ZrTiS2 [Pmma]
functional: r2SCAN
a: 6.752 Å
unit-cell edge length b: 3.338 Å
c-axis length: 5.803 Å
ρ: 5.160 g/cc
average nearest-neighbor distance: 2.536 Å

CdCu7S5Se3 [P3m1]
functional: SevenNet-0 (machine-learned potential)
heat of formation: -0.20 eV/atom

Cu8Ru [I4/mmm]
functional: GFN1-xTB (tight binding)
remark: without LO-TO splitting
highest-frequency Γ mode without LO–TO splitting: 146 cm^-1

Pb2SiTeSe3 [P21/m]
functional: r2SCAN
average electron effective mass: 0.30 m₀

SrY2Se4 [P2/m]
functional: r2SCAN
calculated min. direct gap: 1.659 eV

Co8Rh3 [C2/m]
functional: PBEsol
heat of formation: 0.07 eV/atom

C6H16B2Cl4N2 [P-1]
functional: HSE06+D3
calculated min. direct gap: 7.531 eV

Ba2TlNbO6 [R-3], uniaxial [0001] strain of +1.6%, laterally clamped
functional: PBEsol
calculated energy gap: 2.17 eV

post-perovskite MgGeO3 [Cmcm]
functional: r2SCAN
calculated min. direct gap: 3.626 eV
measured: MgGeO3 (Pbca): optical gap = 5.68 eV (polycrystal, 295 K, diffuse reflectance)

Co2B [P63/mmc], cell parameters taken from Pt2B
functional: HSE06
density of electronic states g(E) within roughly 0.2 eV on either side of the Fermi level: 0.342 states/eV per atom
spin polarization ratio near the Fermi energy: -19.30 %
maximum local spin moment: 2.046 μ_B
measured: unstrained Co2B (tetragonal CuAl2-type, I4/mcm): ordered moment = 0.8 μB (for Co)

PtTe [P42/m]
functional: HSE06
calculated energy gap: 0.41 eV
measured: PtTe (orthorhombic): band gap = 0 eV (a metal, no gap)

Fe3N2 [I4/mmm], spins alternating (110) planes
functional: PBEsol+SOC
net spin moment: 0.00 μB per atom

Ga3AlNSb3 [Pmm2]
functional: PBEsol
density of electronic states g(E) within roughly 0.2 eV on either side of the Fermi level: 0.144 states/eV per atom

CaSnC2O6 [R-3], (0001) plane strained biaxially by -1.5%
functional: HSE06
mean atomic volume: 13.2 Å3/atom

KMoOsO6 [P-31c]
functional: HSE06
calculated energy gap: 1.31 eV

Mg2TaN3 [C2/c]
functional: LDA
hole conductivity effective mass (directional harmonic mean): 0.596 m₀

MoO3-II [P21/m], +1.5% shear strain between [100] and [010]
functional: r2SCAN+rVV10
strong-absorption onset (α = 10 μm⁻¹): 3.388 eV
reflectivity at 589 nm: 20.49 %
optical constant n at 589 nm: 2.654
imaginary refractive index (589 nm): 0.000
optical constant n at 193 nm: 1.599
imaginary refractive index (193 nm): 1.305
measured: unstrained MoO3 (Pnma): refractive index = 2.3

ZrPo [P63/mmc]
functional: PBEsol
mean atomic volume: 25.1 Å3/atom
measured: volume = 24.30 Å³/atom (diffraction)

Cd5MgS3Se3 [P3m1]
functional: r2SCAN
calculated energy gap: 1.39 eV

Bi2O2Te [I4/mmm]
functional: MN12-SX
calculated min. direct gap: 1.768 eV

FePdS2 [P-6m2], cell parameters taken from VPdS2
functional: r2SCAN
stiffness matrix element C12: 49.04 GPa
stiffness matrix element C13: 51.10 GPa
stiffness matrix element C33: 344.5 GPa
stiffness matrix element C44: 29.81 GPa
maximum local spin moment: 2.603 μ_B
Poisson's ratio (Voigt–Reuss–Hill average): 0.294

AgCrF5 [Immm], magnetic moments reversed on every other (001) plane
functional: PBEsol
mean atomic volume: 14.5 Å3/atom

Mg2PbZn2Te5 [I-4m2]
functional: r2SCAN
hole conductivity effective mass (directional harmonic mean): 0.860 m₀

L21 TiFe2Si
functional: HSEsol
calculated energy gap: 1.90 eV
measured: TiFe2Si (full Heusler L2_1, Fm-3m): band gap = 0.4 eV (film, 300 K, optical absorption)

MgHf2Ni9 [P4/mmm], (001) plane strained biaxially by +2.4%
functional: r2SCAN
remark: doubtful
strain energy per atom: 10.20 meV per atom

Nd2InGa [P4/mmm], on the lattice of La2InGa
functional: PBEsol+SOC
remark: doubtful
density of electronic states g(E) within roughly 0.2 eV on either side of the Fermi level: 2.831 states/eV per atom

Co3GaC [Pm-3m]
functional: PBEsol
bulk modulus B0: 256 GPa

W2MoSe6 [P-6m2], (0001) biaxial strain, ε∥ = +1.5%, ε⊥ = 0
functional: HSE06+D3
average nearest-neighbor distance: 2.522 Å
minimum first-shell coordination distance d_min of W: 2.525 Å
first-shell W bond distance (max.): 2.525 Å

WTaSiGe3 [C2], cell parameters taken from WHfSiGe3
functional: r2SCAN
calculated energy gap: 0.00 eV

InSbH6 [Fm-3m]
functional: r2SCAN
ρ: 3.340 g/cc
average nearest-neighbor distance: 1.938 Å
a: 7.844 Å
⟨dNN⟩ (H site, 2-fold coordination): 1.961 Å

Sn2SiGe2 [R3m], (0001) plane strained biaxially by +1.2%
functional: r2SCAN
a: 4.280 Å
c-axis length: 51.93 Å
ρ: 4.967 g/cc
average nearest-neighbor distance: 2.549 Å
minimum first-shell coordination distance d_min of Si: 2.402 Å
first-shell Si bond distance (max.): 2.616 Å

W3MoS8 [P-6m2]
functional: rev-vdW-DF2
a: 3.169 Å
c-axis length: 24.77 Å
ρ: 6.967 g/cc
average nearest-neighbor distance: 2.415 Å